DFT results

compound, symmetry, case, theory, remark, ω_max(Γ) [1/cm], measured
2H-WTe2, -, -, rVV10, without LO-TO splitting, 231, -
AlGa4InSb6, P3m1, under uniaxial strain of -3% in the [11-20] direction, r2SCAN, without LO-TO splitting, 327, -
SC16 GaAs, -, -, CHGNet 0.3.0+D3(BJ) (machine-learned potential), without LO-TO splitting, 196, GaAs (F-43m): highest zone-centre phonon 269 cm⁻¹ (far-infrared ellipsometry)
Ge2SnN4, R3m, -, PET-MAD-S 1.6 (machine-learned potential), without LO-TO splitting, 877, -
SnGe3C2, Cm, at 8 GPa, SevenNet-0 (machine-learned potential), doubtful: it relaxed to a cell whose proportions differ from the given one's by over 8%; without LO-TO splitting, 1071, -
CdAgNaGeSe4, I-4, under uniaxial strain of +1% in the [100] direction, r2SCAN, without LO-TO splitting, 274, -
HfBaAs2O8, C2/m, -, PBEsol, without LO-TO splitting, 931, -
LiNbO3-type TiMgO3, R3c, "+2% (10-10) biaxial strain, out-of-plane dimension fixed", r2SCAN, without LO-TO splitting, 776, "unstrained TiMgO3 (R-3): highest zone-centre phonon 714 cm⁻¹ (powder, 293 K, Raman spectroscopy)"
Ni2FeS4, C2/m, lattice parameters set to FeNi2Se4 values, r2SCAN, without LO-TO splitting, 282, -
Sn4AuAgCa6, I4/mmm, -, r2SCAN, without LO-TO splitting, 208, -
AuSO4, I-4, -, MACE-MPA-0 (machine-learned potential), without LO-TO splitting, 914, -
Al2AsSb, I-42d, under biaxial strain of +1.2% in the (001) plane, PBEsol, without LO-TO splitting, 351, -
Zr2Cu, C2/m, pressurized to 5 GPa, r2SCAN, without LO-TO splitting, 253, -
ReCaF6, R-3m, lattice parameters set to SrReF6 values, PBEsol, without LO-TO splitting, 600, -
Ga2TeS, P-3m1, under +4.5% shear between [1-100] and [0001], HSE06+D3, without LO-TO splitting, 318, -
LaMo2B2N, I4/mmm, -, PBEsol, without LO-TO splitting, 1272, -
α-V2Zn2O7, -, under biaxial strain of +2% in the (001) plane, r2SCAN, without LO-TO splitting, 971, -
AuGeAs, P3m1, -, r2SCAN, without LO-TO splitting, 149, -
HgCdSSe, P63mc, on the lattice of HgZnSSe, PBEsol, without LO-TO splitting, 322, -
ZrMg2Ga, I4/mmm, -, PET-OMAD-S (machine-learned potential), without LO-TO splitting, 301, -
TiLa2MgO6, C2/m, under uniaxial strain of +1.2% in the [001] direction, PBEsol, without LO-TO splitting, 708, "unstrained TiLa2MgO6 (P21/c): highest zone-centre phonon 722.2 cm⁻¹ (powder, Raman)"
SnSi4, I-4m2, lattice parameters set to GeSi4 values, PBEsol, without LO-TO splitting, 526, -
Bi2O2Se, I4/mmm, "+3% (100) biaxial strain, out-of-plane dimension fixed", PET-OMat-S (machine-learned potential), without LO-TO splitting, 388, -
hexagonal close-packed Lu, -, under biaxial strain of +1% in the (11-20) plane, r2SCAN, without LO-TO splitting, 123, -